r²SCAN predicts that cubic zirconium nitride has an electronic density of states near the Fermi level (within about 0.2 eV) of 0.309 states/eV per atom and a Fermi-surface average of vF of 10.84 10⁵ m/s.
rev-vdW-DF2 predicts that α-SnSe (Pnma) has a calculated direct band gap of 0.721 eV. In the lab, SnSe (Pnma) shows a smallest direct gap of 1.05 eV (orthorhombic layered Pmcn, 300 K, polarised white-light reflection/transmission).
SevenNet-l3i5 (machine-learned potential) gives rhombohedral ScLuBiAlO₆ (R3, #146) a bulk elastic modulus of 144 GPa.
rev-vdW-DF2 predicts that SnGeSeTe (Pmn21) (+1.5% uniaxial strain along [100], other dimensions held) (remark: doubtful) has an electron effective mass of 0.23 m0.
GGA-PBE gives trigonal NbVN₂ (P3m1, #156) (biaxially strained by +1% in the (0001) plane) a mean atomic volume of 10.0 A^3/atom.
PET-OMAD-S (machine-learned potential) gives zinc oxide (ZnO) (under uniaxial strain of +3% in the [0001] direction) a mean atomic volume of 11.9 A^3/atom. As measured, unstrained ZnO (P63mc) has a volume of 11.80 Å³/atom (diffraction).
HSE gives a sheet of InSe (+1% uniaxial strain along a shortest lattice vector) a VBM depth below vacuum of 5.82 eV.
GGA-PBEsol predicts that a sheet of HfTiSe2Te2 (remark: doubtful) has a work function Φ of 4.93 eV.
SCAN predicts that monoclinic HfVSe₄ (Pc, #7) (remark: doubtful: it includes the strain energy of another functional's geometry) has an enthalpy of formation of -0.94 eV/atom.
r²SCAN predicts that HfOs2 (P63/mmc) (+1.5% uniaxial strain along [11-20]) has an a of 5.178 angstrom, a cell parameter along the c axis of 8.496 angstrom, a density of 18.64 g/cm³, an average nearest-neighbour interatomic distance of 2.689 angstrom, a d_min(Hf–first shell) of 3.018 angstrom and a maximum first-shell bond length around hafnium of 3.221 angstrom. As measured, unstrained HfOs2 (C14, P63/mmc) has a = 5.184, c = 8.468 Å.
GGA-PBE gives orthorhombic MgCdSSe (Pmm2, #25) (biaxially strained by -3% in the (001) plane) a calculated band gap Eg of 1.66 eV.
LDA predicts that TaTiRu3Co3 (P4mm) (-3% biaxial strain in the (001) plane) has a calculated band gap Eg of 0.00 eV.